[DFT-PBEsol] In2AlAsSb2 (space group I-4m2), +1.5% biaxial strain in the (001) plane: strain energy per atom = 2.882 meV per atom, average in-plane stress (tensile positive) = 0.973 GPa
[DFT-HSE06] PdPbF6 (space group R-3), +2% biaxial strain in the (0001) plane, other dimensions held (remark: doubtful: it relaxed to a cell whose proportions differ from the given one's by over 8%): lowest optical-branch frequency at the BZ center (negative for an imaginary mode) = 47.46 cm-1
[r2SCAN+D3(BJ)-ATM] CdSnSiO5 (space group C2/c) (remark: without LO-TO splitting): highest phonon wavenumber at q = 0 (without LO–TO splitting) = 963 cm-1
[DFT-HSE06] lanthanum tungsten nitride (space group Pmc2_1), on the lattice of YWN3: computed lowest direct band-gap energy E_dir = 2.716 eV; vs experiment: unstrained LaWN3 (R3c): smallest direct gap = 2.2 eV (powder)